DFT results

compound	symmetry	system	functional	remark	result	lab value
Cs₃NiO₂(CO₃)	No. 2	-	r²SCAN+U	-	volume 22 Å³ per atom	-
As2TeSe2	C2	-	r²SCAN+D4	-	heat of formation 0.0 eV per atom	-
LiFeAs₂O₇	No. 5	-	r²SCANh	-	E_g (r2SCANh) 3.74 eV; minimum direct gap minus fundamental gap from r2SCANh 0.02 eV	-
C-type Yb₂Si₂O₇	-	-	DFT (r2SCAN)	-	heat of formation -3.3 eV per atom	-
Sc2FeSi2	P4/mbm	-	DFT (r2SCAN)	-	density ρ 4.08 g/cm³; cohesive energy (E_coh) 5.06 eV per atom; electronic density of states at the Fermi level N(E_F) 0.421 per eV per atom	-
Cs₂CdSnTe₄	No. 121	-	hybrid DFT (HSE06)	-	computed minimum direct energy gap 2.11 eV	-
Pb₆Fe₂O₉	No. 139	-	r²SCAN+U	-	total magnetic moment per atom 0.0 μ_B/atom	-
(C₄H₈O₂)(Br₂)	No. 12	-	DFT (r2SCAN)	-	total magnetic moment per atom 0.0 μ_B/atom	-
alpha-SrMnO₃	No. 194	double counting: following, kelvin: 600	PBEsol+DMFT at 600 K	-	smaller of the magnetic-ion shares of the valence and conduction band edge states in DMFT, taken as 0 when no gap exists or a wide band sets it 63 %	-
La₂SnOS₄	No. 55	-	DFT (r2SCAN)	-	total magnetic moment per atom 0.0 μ_B/atom	-
Cs2Be2(SO4)3	Imm2	-	DFT (r2SCAN)	-	density ρ 2.90 g/cm³; formation energy ΔE_cp relative to the most competing phases 74 meV per atom; cohesive energy (E_coh) 4.66 eV per atom	-
Cs₄CoH₆	No. 229	-	r²SCAN+rVV10	-	density ρ 3.31 g/cm³; formation energy ΔE_cp relative to the most competing phases 73 meV per atom; cohesive energy (E_coh) 2.23 eV per atom; electronic density of states at the Fermi level N(E_F) 0.18 per eV per atom	-
Sc4AlSn	P-6m2	-	DFT-PBE	-	density ρ 4.08 g/cm³; cohesive energy (E_coh) 4.30 eV per atom; electronic density of states at the Fermi level N(E_F) 1.29 per eV per atom	-
(H₂OCl)(SO₃Cl)	No. 8	-	r²SCAN+rVV10	-	density ρ 2.19 g/cm³; formation energy ΔE_cp relative to the most competing phases 140 meV per atom; cohesive energy (E_coh) 3.28 eV per atom	-
LiMoF₆	No. 148	-	DFT (r2SCAN)	the magnetic order is undecided	maximum local magnetic moment 0.52 μ_B; saturation magnetisation μ_0M_s 0.11 T; energy by which FM order is favored over the best competing order 0.0 meV per magnetic atom	-
Ag₃Ni₂F₇	No. 38	-	r²SCAN+U	-	formation energy ΔE_cp relative to the most competing phases 22 meV per atom	-
Ba₅Al₁₂	No. 71	-	DFT-PBE	-	total magnetic moment per atom 0.0 μ_B/atom	-
U₃Ir₄Ge₄	No. 71	temperature: 1200	PET-OMat, by classical dynamics	-	linear thermal expansivity α averaged over 300–1200 K in MD with a foundation potential 12.5 10⁻⁶/K	-
HfAs₂	No. 62	-	DFT (r2SCAN)	-	G-modulus 80 GPa; Young's modulus (Y) 198 GPa	-
hexagonal Na₃Bi	No. 194	-	DFT (r2SCAN)	-	volume 31 Å³ per atom	-
monoclinic Cu₂SiS₃	-	-	DFT (r2SCAN)	-	volume 17 Å³ per atom	-
W₉O₂₅Cl₄	No. 2	-	DFT (r2SCAN)	-	heat of formation -2.1 eV per atom	-
Ca₄Sb₃	No. 220	-	hybrid DFT (HSE06)	-	computed band-gap energy 0.0 eV	-
CsBr₂F	No. 63	-	r²SCAN+rVV10	-	total magnetic moment per atom 0.0 μ_B/atom	-
TmLuPdPt	No. 216	-	DFT-PBE	-	heat of formation -1.1 eV per atom	-
Cu₂CdHfTe₄	No. 111	-	HSEsol	-	computed minimum direct energy gap 1.84 eV; density ρ 6.34 g/cm³	-
LiBaSb	No. 62	-	DFT (r2SCAN)	-	volume 31 Å³ per atom	LiBaSb (P63/mmc): volume 31.22 Å³/atom (293 K, diffraction)
LiSr₂Mg₂N₃	No. 156	-	DFT (r2SCAN)	-	volume 14 Å³ per atom	-
NdMnSb2	P4/nmm	-	DFT (r2SCAN)	4f moments left out; the magnetic order is undecided	total magnetic moment per atom 0.0 μ_B/atom	-
CaAgCu₄O₈	No. 82	-	DFT (r2SCAN)	-	density ρ 5.84 g/cm³; formation energy ΔE_cp relative to the most competing phases 40 meV per atom; cohesive energy (E_coh) 4.06 eV per atom; electronic density of states at the Fermi level N(E_F) 0.05 per eV per atom	-
CsY(SO₄)₂	No. 147	-	hybrid DFT (HSE06)	-	computed band-gap energy 7.4 eV	-
LiZnAl₄Sb₅	No. 82	-	DFT (r2SCAN)	-	heat of formation -0.3 eV per atom	-